## LaRhAsO (#129)
r²SCAN results
cell volume per atom: 18.2 Å^3/atom

## TlCuSe (#129)
r2SCAN+rVV10 results
unit-cell edge length a: 4.012 Å
unit cell dimension c: 8.317 Å
density: 8.605 g cm⁻³
mean nearest-neighbor separation: 2.722 Å
measured: a = 4.087, c = 8.195 Å (X-ray diffraction)

## InGeGaTe3 (I4mm), +2% biaxial strain in the (100) plane
LDA results
remark: doubtful: the average over energy may be far from the value at the Fermi level itself, and can even change the other way
density of states N(E) averaged over approximately E<sub>F</sub> ± 0.2 eV: 0.347 states/eV per atom

## PtAsS (Pmn21)
BEEF-vdW results
density of states N(E) averaged over approximately E<sub>F</sub> ± 0.2 eV: 0.575 states/eV per atom

## RbMoSO<sub>6</sub> (#149)
HSE06 results
magnetic moment per atom: 0.11 μB/atom

## delafossite AgAlO<sub>2</sub> (#166), biaxial ε<sub>∥</sub> = +0.5%, (0001) plane
DD-RSH-CAM results
calculated smallest direct gap: 5.147 eV

## CsZnBiF<sub>6</sub> (#149)
HSE06 results
calculated energy gap: 5.89 eV

## YTi<sub>2</sub>Ge<sub>2</sub> (#139)
r²SCAN results
wavenumber of the lowest-lying optical phonon at the Brillouin zone centre (negative if imaginary): 140.3 cm^-1
ab-plane electron-phonon resistivity at 300 K: 30.30 uOhm cm
300 K lattice-scattering resistivity along c: 25.24 uOhm cm
λ: 0.319
mean free path of electrons at 300 K: 5.003 nm

## CdIr<sub>2</sub>Sn<sub>2</sub> (#164)
PBEsol results
compression modulus: 149 GPa

## V<sub>5</sub>Ni (#10), biaxial ε<sub>∥</sub> = +0.5%, (001) plane
PET-OMat-S (machine-learned potential) results
cell volume per atom: 13.0 Å^3/atom

## Hf<sub>2</sub>Zr<sub>2</sub>S<sub>5</sub>Te<sub>3</sub> (#6)
rVV10 results
cell volume per atom: 26.5 Å^3/atom

## Mg<sub>2</sub>Cd<sub>2</sub>ZnTe<sub>5</sub> (#44)
M06-SX results
calculated smallest direct gap: 2.314 eV

## Ti<sub>3</sub>S (#63)
r²SCAN results
unit-cell edge length a: 3.342 Å
b lattice parameter: 9.342 Å
unit cell dimension c: 7.687 Å
density: 4.861 g cm⁻³
mean nearest-neighbor separation: 2.491 Å

## AgNO<sub>3</sub> (#167)
r²SCAN results
density of states N(E) averaged over approximately E<sub>F</sub> ± 0.2 eV: 1.062 states/eV per atom

## InGaAlP3 (Cmc21)
r²SCAN results
remark: without LO-TO splitting
highest phonon wavenumber at q = 0 (without LO–TO splitting): 435 cm^-1

## Rh5CuAl4 (P4/mmm)
PBEsol results
wavenumber of the lowest-lying optical phonon at the Brillouin zone centre (negative if imaginary): 75.97 cm^-1
ab-plane electron-phonon resistivity at 300 K: 7.860 uOhm cm
300 K lattice-scattering resistivity along c: 10.89 uOhm cm
λ: 0.135
mean free path of electrons at 300 K: 25.39 nm

## Al<sub>3</sub>P<sub>2</sub>As (#31)
PBEsol results
hole effective mass (harmonic mean over directions): 0.397 m₀
Hill-averaged shear modulus G<sub>H</sub>: 43.63 GPa
E<sub>VRH</sub>: 111.1 GPa
ν<sub>H</sub>: 0.274
Vickers hardness predicted by an empirical model: 6.588 GPa

## YCrF<sub>6</sub> (#148)
HSE06 results
wavenumber of the lowest-lying optical phonon at the Brillouin zone centre (negative if imaginary): 16.37 cm^-1

## Ca<sub>2</sub>Sb<sub>2</sub>O<sub>7</sub> (#12)
mBEEF results
remark: doubtful: the cell isn't fully relaxed
effective mass of electrons: 0.53 m₀

## Al<sub>4</sub>NP<sub>2</sub>Sb (#115), biaxial ε<sub>∥</sub> = -0.8%, (110) plane
HSE06 results
remark: without LO-TO splitting
highest phonon wavenumber at q = 0 (without LO–TO splitting): 506 cm^-1

## CsLiSnBr<sub>2</sub>Cl<sub>4</sub> (#5)
MACE-MPA-0+D3(BJ) (machine-learned potential) results
cell volume per atom: 33.1 Å^3/atom

## LaMg2Zn2 (I4/mmm), on the lattice of SrMg2Zn2
LDA results
density of states N(E) averaged over approximately E<sub>F</sub> ± 0.2 eV: 0.909 states/eV per atom

## Al<sub>4</sub>SeS<sub>3</sub> (#8), cell parameters taken from Ga<sub>4</sub>SeS<sub>3</sub>
r2SCAN+D3(BJ) results
wavenumber of the lowest-lying optical phonon at the Brillouin zone centre (negative if imaginary): 76.05 cm^-1

## TiV<sub>4</sub>W (#216), biaxial ε<sub>∥</sub> = +2%, (001) plane
LDA results
cell volume per atom: 13.8 Å^3/atom